DFT results

Formula	Symmetry	Case	lab value	Functional	Remark	Result
La3Co2Ga3	C2/m	(010) surface, 6.5 Å film	-	hybrid DFT (HSE06)	-	density of states N(E) averaged over approximately E_F ± 0.2 eV 0.570 states/eV per atom
wolframite-type TaGaO₄	-	-	-	DFT-PBEsol	-	average volume per atom 10.6 Å³/atom
Pd₅YMgP₂	P4/mmm	-	-	mBEEF	-	formation energy -0.94 eV/atom
Pd₆MoTi	Pmm2	neutral Pd monovacancy (V_Pd) (site 3 of 4), 32-atom supercell, elemental reference states	-	optB88-vdW	doubtful: it includes the strain energy of another functional's geometry	formation energy E_f 1.65 eV
CsNaMgO2	C2/c	(001) surface, 9.7 Å film	-	hybrid DFT (HSE06)	-	ionization potential 3.89 eV
Au₃Pd₁₂Mn	P4/mmm	-	-	DFT-PBEsol	doubtful	degree of spin polarisation around E_F 3.90 %
RbLiZnTe2	I-4m2	-	-	DFT (r2SCAN)	-	average electron effective mass 0.20 m0
Al2SiO5	Cmcm	-	-	DFT-PBEsol	-	average electron effective mass 0.40 m0
orthorhombic perovskite SnSrO₃	Pnma	-	optical gap = 3.88 eV (298 K, direct allowed, undoped sample, UV-visible absorption)	hybrid DFT (HSE06)	-	theoretical widest gap in the density of states around E_F 3.534 eV; theoretical E_LUMO − E_HOMO 3.534 eV
GaSiO₃(112̄0) surface	P3̄1m	9.4 Å thick layer	-	MACE-MPA-0+D3(BJ) (machine-learned potential)	-	surface energy σ 1.23 J m⁻²
SnW₂TaS₈	Cm	atomically thin sheet, 2L	-	DFT (LDA)	-	density of states N(E) averaged over approximately E_F ± 0.2 eV 0.337 states/eV per atom
Zr7C2N5	P-1	neutral N-on-C antisite, 28-atom cell	-	DFT (LDA)	-	density of states N(E) averaged over approximately E_F ± 0.4 eV 0.301 states/eV per atom
Ag₂GeS₃	Cm	Be-for-Ge substitution (Be_Ge), 1-in-6 replacement	undoped Ag2GeS3 (Cmc21): band gap = 2.04 eV (powder, UV-vis diffuse reflectance)	DD-r2SCANH	-	theoretical widest gap in the density of states around E_F 1.124 eV; highest spin magnetic moment among all atomic sites 0.229 μ_B
Sr6Y3CdAg5	Cmmm	close pair	-	hybrid DFT (HSE06)	-	density of states N(E) averaged over approximately E_F ± 0.4 eV 0.728 states/eV per atom
RuHfSi(100) surface	Pnma	15.9 Å thick layer	-	r2SCAN+D3(BJ)-ATM	-	theoretical E_g 0.00 eV
Sr2HgAsSb	Cmc21	(100) surface, 9.2 Å film	-	DFT-PBEsol	-	ionization potential 3.93 eV